When the (110) surface of TiRuO4 (space group I41md) (4.6 Å film) is calculated with PW91, the VBM depth below vacuum is 6.3 eV.
When a neutral Y-on-Nb antisite (Y(Nb)) in YNbO4 (space group P2/c, no. 13) (24-atom cell, from the pure elements) is calculated with r2SCAN+D3(BJ) (remark: doubtful: it includes the strain energy of another functional's geometry), the ΔE_f is 4.2 eV.
We ran r2SCAN on Al6As5P (010) (space group Cm, no. 8) (18.1 Å film) and found that its surface energy σ is 0.9 J m-2.
When LaPd5 (space group P6/mmm, no. 191) is calculated with PBEsol, the cell length a is 5.299 angstrom, the unit cell dimension c is 4.425 angstrom, the density ρ is 10.36 g/cc, the average nearest-neighbour interatomic distance is 2.731 angstrom and the average distance between Pd and its 6 nearest neighbours is 2.674 angstrom. Experimentally, it has a = 5.3, c = 4.431 Å (diffraction).
We ran PBE+D3(BJ) on a neutral Se vacancy (next to 3 Bi) in BiSbSe3 (space group R3m) (35-atom cell, from the pure elements) (remark: doubtful) and found that its ΔE_f is 1.5 eV.
When rock-salt AgCl (space group Fm-3m, no. 225) is calculated with RPBE (remark: doubtful: it includes the strain energy of another functional's geometry), the ΔH_f is -0.4 eV per atom. As measured, it has a formation enthalpy of -127.07 kJ/mol (cerargyrite, 298 K).
We ran WC on a neutral Ge vacancy (site 3 of 6) in SnGe3Si3 (space group Imm2) (28-atom cell, from the pure elements) (remark: doubtful: it includes the strain energy of another functional's geometry) and found that its ΔE_f is 2.9 eV.
When a neutral O vacancy (V(O)) (next to 1 Hf and 1 Ti) in ordered PbHf0.5Ti0.5O3 (space group Pmm2, no. 25) (40-atom cell, from the pure elements) is calculated with PBE, the ΔE_f is 4.8 eV.
When ordered Ba0.5Sr0.5Zr0.5Ti0.5O3 (space group F-43m, no. 216) is calculated with SevenNet-0 (machine-learned potential) (remark: doubtful: the cell and its end members may not have kept one structure), the ΔE_mix vs. Fm-3m BaSrTi2O6 and Fm-3m BaSrZr2O6 is -1.693 meV/atom.
We ran PBE on a neutral H interstitial in WO3 (space group Cmcm) (32-atom cell, from the pure elements) and found that its ΔE_f is 2.5 eV.
When Ga2AlAsSb2 (100) (space group Imm2, no. 44) (4.3 Å film) is calculated with PBE, the electron affinity is 4.1 eV.
We ran PBE+D3(BJ) on Sb2S3 (space group R-3m, no. 166) and found that its cell length a is 3.880 angstrom, its unit cell dimension c is 27.16 angstrom, its density ρ is 4.779 g/cc, its average nearest-neighbour interatomic distance is 2.705 angstrom and its average layer-to-layer distance is 9.054 angstrom. Experimentally, Sb2S3 (stibnite, Pnma) has a density of 4.63 g/cm³ (specific gravity of mineral).
When Ga2AlAs3 (space group P2_1, no. 4) is calculated with r2SCAN+D3(BJ), the calculated maximum gap around the Fermi energy is 1.354 eV and the calculated HOMO-LUMO gap is 1.354 eV.
When the (11-20) surface of TaNbC (space group P3m1) (4.7 Å film) is calculated with PBE (remark: doubtful: it includes the strain energy of another functional's geometry), the surface energy σ is 3.2 J m-2.
We ran MACE-MPA-0 (machine-learned potential) on a neutral O vacancy (V(O)) (site 4 of 4) in ordered Ta0.75Nb0.25NO (space group Cm, no. 8) (36-atom cell, from the pure elements) and found that its ΔE_f is 5.1 eV.
When Co3Al2Fe (space group P-3m1, no. 164) is calculated with EAM (force field), the shear modulus (VRH average) is 58.12 GPa, the polycrystalline Young's modulus (Hill) is 155.7 GPa, the maximum zone-centre vibrational frequency of the computational cell is 351.7 1/cm and the ΔE_mix vs. Pm-3m CoFe and Pm-3m CoAl is -78.84 meV/atom.
We ran Stillinger-Weber (force field) on the (100) surface of Cd4ZnS2Se3 (space group Imm2) (8.3 Å film) and found that its surface energy σ is 0.9 J m-2.
When the (110) surface of B2 CoFe (space group Pm-3m) (11.9 Å film) is calculated with PBEsol, the net magnetic moment μ is 2.2 μB per atom.
When ordered K2Se0.5Te0.5 (space group R-3m, no. 166) is calculated with PBEsol, the lowest zone-centre optic mode frequency (negative when imaginary) is 45.44 1/cm.
When BePbP2 (space group R3m, no. 160) is calculated with r2SCAN, the electronic DOS in a window of about ±0.4 eV centered on the Fermi energy is 0.065 states/eV per atom.
We ran PBE on YSc4Al2N7 (space group Cm, no. 8) (remark: doubtful: it includes the strain energy of another functional's geometry) and found that its ΔH_f is -1.5 eV per atom.
We ran PBE+D3 on a 2D sheet of matlockite-type SrFI (1 layer) (remark: doubtful) and found that its hole effective mass (harmonic mean over directions) is 0.800 m_e.
When a S dopant on a Se site (S(Se)) in chalcopyrite AgGaSe2 (1 in 20) is calculated with r2SCAN, the cell length a is 6.002 angstrom, the unit cell dimension c is 10.96 angstrom, the avg. dopant–NN distance (4 neighbors) is 2.425 angstrom and the relative change in volume per atom is -0.761 %.
When CoPtAuCu (space group Pmm2, no. 25) is calculated with SevenNet-0 (machine-learned potential), the lowest zone-centre optic mode frequency (negative when imaginary) is 51.54 1/cm.
When Cd2Zn4S3TeSe2 (space group Cm, no. 8) is calculated with MACE-MPA-0 (machine-learned potential), the volume per atom is 25 Å³/atom.
When a Ga dopant on a Sn site (Ga(Sn)) in SnSi2O6 (space group C2, no. 5) (1 in 4) is calculated with PBE, the net spin magnetic moment per cell is 1 Bohr magnetons and the maximum local spin moment is 0.132 Bohr magnetons.
When Co2Cu (space group P2/m, no. 10) is calculated with PBEsol, the electronic DOS in a window of about ±0.4 eV centered on the Fermi energy is 1.119 states/eV per atom, the spin polarisation near the Fermi level is -67.30 % and the maximum local spin moment is 1.673 Bohr magnetons.
When PtNiGeSi (010) (space group P2_1/m, no. 11) (3.5 Å film) is calculated with SevenNet-l3i5 (machine-learned potential), the surface energy σ is 0.8 J m-2.
When a 2D sheet of monoclinic InSe (4 layers) is calculated with r2SCAN+D3(BJ), the hole effective mass (harmonic mean over directions) is 0.942 m_e.
When ordered Mg0.5Cd0.5Te (11-20) (space group R3m, no. 160) (6.9 Å film) is calculated with PBEsol, the surface energy σ is 0.3 J m-2.
We ran HSEsol on a sheet of Hf2TiS3Se3 (space group Cm) (1 layer) and found that its VBM depth below vacuum is 6.2 eV.
When ordered In0.5Al0.5N (space group Pmn2_1, no. 31) is calculated with PBEsol, the calculated band gap is 0.9 eV. In the lab, In0.5Al0.5N (alloy, wurtzite, P63mc) shows an optical gap of 2.56 eV (film, sputtered on sapphire, degenerate n-type 10^20-10^21 cm-3, Burstein-Moss shifted).